Computed values

Ni3Fe3C2 in No. 5 / DFT (PBEsol) / lattice constant a 7.806 Å / lattice constant b 4.571 Å / lattice constant c 4.306 Å / density 7.948 g/cm³ / mean distance to the nearest neighbour 1.877 Å / β of the conventional cell 90.33 °
TaSbO5 in No. 65 / DFT (PBE) / volume 19.0 Å³ per atom
HfAl2BaO6 in No. 121 / DFT (PBEsol) / theoretical smallest direct gap 3.395 eV
3R-WS2 in No. 160 / DFT (PBE) (remark: doubtful: it includes the strain energy of another functional's geometry) / formation energy -0.79 eV per atom [experimental value: WS2 (hexagonal, P63/mmc): formation enthalpy -259.4 kJ/mol (298 K)]
K3Sb in No. 225, at 2 gigapascals / DFT (r2SCAN) / volume 33.9 Å³ per atom [experimental value: K3Sb (P63/mmc) at ambient pressure: volume 42.02 Å³/atom (diffraction)]
Mg2Pb in Fm-3m / PET-MAD-S 1.6 (machine-learned potential) / volume 26.7 Å³ per atom [experimental value: volume 26.62 Å³/atom (diffraction)]
Cd4CCl4 in No. 139 / SevenNet-l3i5 (machine-learned potential) / lowest optical phonon at the zone centre (negative if imaginary) 42.24 cm⁻¹
BiLiO3 in No. 148 / optB88-vdW / theoretical smallest direct gap 0.840 eV [experimental value: BiLiO3 (Pccn): optical gap 1.8 eV (diffuse reflectance)]